Simulation summary

Task: estimate the DFT (PBEsol) result for trigonal BiInNiZn (space group P3m1).
Answer: lattice constant a 4.276 angstrom, lattice constant c 5.015 angstrom, D_calc 9.365 g/cm^3, average nearest-neighbor distance ⟨dNN⟩ 2.562 angstrom and separation of the closest pair of atoms 2.436 angstrom

Q: What does DFT (PBE) give for Ga substituting for Al in W3AlC2 (space group P63/mmc) (16.7% Ga)?
A: The density of states within about 0.4 eV of the Fermi energy is 0.596 states/eV per atom.

Task: estimate the PBE+D3(BJ) result for a sheet of Bi4SeS5 (space group Pm) (3 layers).
Answer: cleavage energy 0.37 J m-2

Task: estimate the HSE06@PBE result for rutile-type zirconium(IV) oxide (100) (film thickness 4.9 Å).
Answer: E_vac − E_VBM 8.81 eV

Q: What does r2SCAN meta-GGA give for orthorhombic lutetium sesquiselenide (010) (space group Immm) (film thickness 11.0 Å)?
A: The average nearest-neighbor distance ⟨dNN⟩ is 2.724 angstrom, the film thickness (nucleus to nucleus) is 8.998 angstrom and the separation of the closest pair of atoms is 2.666 angstrom.

Task: estimate the MACE-MPA-0+D3(BJ) (machine-learned potential) result for the (100) surface of orthorhombic ZnGeN2 (space group Pna21) (8.2 Å film).
Answer: surface energy per unit area 1.89 J m-2

Q: What does SevenNet-l3i5 (machine-learned potential) give for tetragonal diplatinum silicide (space group I4/mmm) (remark: doubtful)?
A: The V/N is 15.8 A^3/atom.
Experiment gives it a volume of 15.49 Å³/atom (diffraction).

Q: What does DFT (PBEsol) give for Ta substituting for Mo in WMo2 (space group I4/mmm) (1 in 18)?
A: The density of states within about 0.4 eV of the Fermi energy is 0.568 states/eV per atom.

Q: What does DFT (PBE) give for B31 nickel monosilicide (001) (film thickness 13.8 Å)?
A: The workfunction is 4.40 eV.
As measured, NiSi (Pnma) has a work function of 4.84 eV (approximate value).

Q: What does DFT (PBEsol) give for Ti2SiGe (space group P2/m) (under +1.5% of biaxial strain in the (001) plane (on the ordered crystal's own axes))?
A: The density of states within about 0.4 eV of the Fermi energy is 0.639 states/eV per atom.

Q: What does DFT (PBE) give for a Mo_Ti center (site 3 of 3) in monoclinic GeHfSi3Ti3 (space group Pm) (1 in every 12 substituted)?
A: The substitution energy is 1.26 eV.

Task: estimate the SevenNet-0 (machine-learned potential) result for M'-lutetium orthotantalate (space group P2/c) (remark: doubtful: it relaxed to a cell whose proportions differ from the given one's by over 8%).
Answer: highest Γ-point phonon frequency of the simulation cell 783.8 cm^-1